crystal & symmetry & system & theory & remark & result & experiment \\
\hline
CoAsO$_{4}$ & P2/m, No. 10 & - & vdW-DF2 & doubtful & electron band mass 1.16 m_e & - \\
Cd$_{3}$Zn$_{3}$Se$_{5}$Te & P3m1, No. 156 & - & DFT-HSE06 & - & lattice parameter a 4.233 Å; c lattice constant 20.89 Å; density ρ 5.408 g/cc; average nearest-neighbor distance ⟨d$_{NN}$⟩ 2.543 Å; minimum distance from Se to its nearest neighbors 2.462 Å; longest Se–neighbour distance in the first coordination sphere 2.658 Å & - \\
Ti5Co4Ag & P4/mmm & +0.5% uniaxial strain along [110] & DFT-PBEsol & - & strain averaged over the two transverse directions -0.183 % & - \\
cinnabar-type mercury selenide & - & pressure: 0.5 GPa & rev-vdW-DF2 & - & mean atomic volume 26 Å³ per atom & HgSe (F-43m) at ambient pressure: volume 28.07 Å³/atom (diffraction) \\
Zn$_{2}$PN$_{3}$ & Cmce, No. 64 & - & DFT-HSE06 & - & theoretical electronic band gap 3.0 eV & Zn2PN3 (Cmc21): band gap 4.2 eV (powder, N K-edge X-ray emission and absorption spectroscopy) \\
VNi & P4/mmm & +1% uniaxial strain along [001] & TM & - & N(E) within ~0.2 eV of E$_{F}$ 0.895 states/eV per atom; Fermi velocity averaged over the Fermi surface 3.647 10⁵ m/s; energy relative to the unstrained structure 0.897 meV/atom; uniaxial stress (tension positive) 2.870 GPa & - \\
Sb4SSeTe4 & - & sheet, +2% uniaxial strain along a shortest lattice vector & DFT-r2SCAN & - & electron band mass 0.13 m_e & - \\
Mg$_{8}$Pt$_{4}$Pd$_{2}$ZnIn & P2/m, No. 10 & - & HSE12s & - & N(E) within ~0.4 eV of E$_{F}$ 0.272 states/eV per atom & - \\